Simulation summary

According to r2SCAN, Pd3P (Pnma) has an a-axis lattice constant of 6.054 Å, a b of 7.442 Å and a length of lattice vector c of 5.203 Å. In experiments on it, a = 5.971, b = 7.445, c = 5.166 Å (diffraction, on the paper's own axes).
At the PBE level, a (110) film of Li2GaPTe (about 10 Å thick (on the ordered crystal's own axes), with Na for the outermost Li) shows an average distance from each atom to its closest neighbor of 2.557 Å, a thickness between the outermost atoms of 9.621 Å and a distance from a substituted site to the nearest host atom in the film of 2.619 Å.
According to PET-OMat-S (machine-learned potential), BaFe₂PAs (I4mm) has a G_Hill of 44.25 GPa, a VRH-averaged elastic modulus E of 111.9 GPa, an elastic modulus C11 of 143.1 GPa, an elastic modulus C12 of 45.96 GPa, an elastic modulus C13 of 51.67 GPa and an elastic modulus C33 of 127.8 GPa.
At the PBEsol level, the (010) surface of SnGeSeTe (R3m) (8.4 Å film) shows an E_vac − E_VBM of 4.7 eV.
At the PBEsol level, the (110) face of CsCl-type rubidium chloride (d_slab = 13.7 Å) shows an E_vac − E_VBM of 5.5 eV.
At the PET-OMat-S+D3(BJ) (machine-learned potential) level, the (010) surface of SnSiO4 (P21/c) (4.6 Å film) shows a surface formation energy of 1.2 J/m^2.
According to SCAN, rhombohedral Al4C3 (R-3m) has a calculated band-gap energy of 1.6 eV. As measured, Al4C3 (R-3m) has a band gap of 3.0 eV (approximate value).
According to TPSS, a neutral O interstitial in Sr2MnO4 (I4/mmm) (28-atom cell, from the pure elements) (remark: doubtful: it includes the strain energy of another functional's geometry) has a formation enthalpy of 1.5 eV.
According to PBE+D3(BJ), Bi substituting for Sn in TiSn2S6 (C2/m) (1 in 6) has an a-axis lattice constant of 12.82 Å, a b of 3.604 Å, a length of lattice vector c of 8.407 Å, a mean distance between the dopant and its 6 nearest neighbours of 2.731 Å and a relative change in volume per atom of 0.038 %.
According to PBE, the (100) surface of rutile GeO2 (P42/mnm) (11.2 Å film) has an E_vac − E_VBM of 8.3 eV.
At the LDA level, InAlTe3 (Cm) shows a DOS near EF (about ±0.2 eV) of 0.298 states/eV per atom.
At the PBEsol level, TaMoIr2Si2 (Pmc21) shows a volume of 14 Å^3/atom.
According to PBEsol, the (010) face of In₂GaPAs₂ (Cm) (d_slab = 6.2 Å) has an E_vac − E_VBM of 5.1 eV.
According to r2SCAN, a neutral Ga monovacancy (site 5 of 5) in InGa₅PAs₅ (P3m1) (supercell size: 36 atoms) (remark: doubtful: the moment doesn't fit the electron count, so bands are partly filled on this k-mesh) has a net magnetic moment of the simulation cell (spin only) of 0.845 Bohr magnetons and a largest atomic spin magnetic moment of 0.057 Bohr magnetons.
At the PBE level, the (010) face of double perovskite LiLa₂RuO₆ (d_slab = 11.6 Å) (remark: not the ground state) shows an E_vac − E_VBM of 5.0 eV.
According to PBEsol, a neutral Al monovacancy (site 2 of 4) in Nb₃Al₅ (Pmmm) (supercell size: 32 atoms) has a DOS near EF (about ±0.4 eV) of 0.501 states/eV per atom.